Computed values

| Crystal | Space group | Case | expt. | Functional | Remark | Magnetic moment [μB/atom] |
|---|---|---|---|---|---|---|
| RuNiPtTi | F-43m, no. 216 | - | - | r2SCAN meta-GGA | - | 0.35 |
| Ge8H24N6NiO4 | P-1 | - | - | mBEEF | - | 0.05 |
| AlB2-type MnB2 | P6/mmm, no. 191 | shear strain of +1.12% between the [1-100] and [0001] directions | unstrained MnB2 (AlB2 type, P6/mmm): saturation moment per atom 0.0833 μB (bulk magnetic measurements) | HISS | - | 0.00 |
| C6H14Cl4CoSb2 | P21/c | - | - | r2SCAN+D3(BJ) | - | 0.11 |
| CrPt3Se8 | C2/m, no. 12 | - | - | vdW-DF-cx | - | 0.23 |
| CoSn | Pm-3m, no. 221 | - | - | DFT (PBEsol) | - | 0.31 |
| Fe3Ni2 | P4/mmm | - | Fe0.6Ni0.4 (alloy, Fm-3m): saturation moment per atom 1.8 μB (experimental value quoted from Swartzendruber et al.) | r2SCAN meta-GGA | - | 1.96 |
| FeOF | P41212, no. 92 | - | - | r2SCAN meta-GGA | not the ground state | 1.67 |
| C6H18Cr2N12 | R-3, no. 148 | uniaxial [1-100] strain of +1.6% | - | SOGGA11 | - | 0.16 |
| MgVO3 | Cmcm, no. 63 | -1% equibiaxial strain in (010) | - | rSCAN | - | 0.20 |
| C10H8Cl2CuI2N2 | P-1, no. 2 | +1.5% axial strain along [100] at fixed cross-section | - | r2SCAN-L | - | 0.04 |
| FeCuGa2 | P4/mmm | - | - | v2-sregTM | - | 0.36 |
| Fe4Pt3Ag2 | C2/m, no. 12 | - | - | r2SCAN meta-GGA | - | 1.50 |
| MnFe2Co4Ni2 | P3m1 | - | - | DFT (PBEsol) | doubtful | 1.11 |
| Sr2SnIrO6 | C2/m | - | - | r2SCAN+D3(BJ) | - | 0.10 |
| Mn6ZnGe | P-6m2 | - | - | r2SCAN meta-GGA | - | 1.52 |
| ScMnCl5 | C2/c, no. 15 | 90° spiral magnetic order | - | HSE06 hybrid DFT | - | 0.00 |
| MnPd | P4/mmm | +1.5% uniaxial strain along [001] | - | rSCAN | - | 0.00 |
| Co6BGa2 | P-62m, no. 189 | - | - | vdW-DF-cx | - | 0.65 |
| Cr2VNb2N5 | P1 | Cm order | - | HSE06 hybrid DFT | - | 0.67 |
| Fe5Zn | Cmmm | - | - | vdW-DF-cx | - | 1.85 |
| Co2PdPtNi5 | P-1, no. 2 | ordered, space group P-1, 100% unlike pairs | - | HSEsol | - | 1.01 |
| Y2MnZrS6 | R3 | spins parallel | - | HSE06 hybrid DFT | - | 0.50 |
| CdCoRhO4 | Pnma, no. 62 | - | - | PBE+U | - | 0.00 |
| MnCu4Al5 | P4/mmm, no. 123 | -2.25% equibiaxial strain in (100) | - | GAM | - | 0.23 |
| FeCo2PtNi4 | Pmmm, no. 47 | - | - | BLYP | - | 1.13 |
| Fe3MnCo2Ni6 | Pm, no. 6 | - | - | SCAN | - | 1.62 |
| Mo4GaTe4Se4 | F-43m, no. 216 | +0.75% equibiaxial strain in (001) | - | TM | doubtful: the smearing may have much effect on the result | 0.07 |
| Fe6Si | R-3m | at 7.5 GPa | - | OFR2 | - | 1.70 |
| Rb2AgNiF6 | Fm-3m, no. 225 | - | - | MS1 | - | 0.10 |
| CrZn | P4/nmm, no. 129 | moments alternating up-down-up-down | - | rMS-RPBEl | - | 0.00 |
| Fe6GaIn | P4/mmm, no. 123 | - | - | optB86b-vdW | - | 1.74 |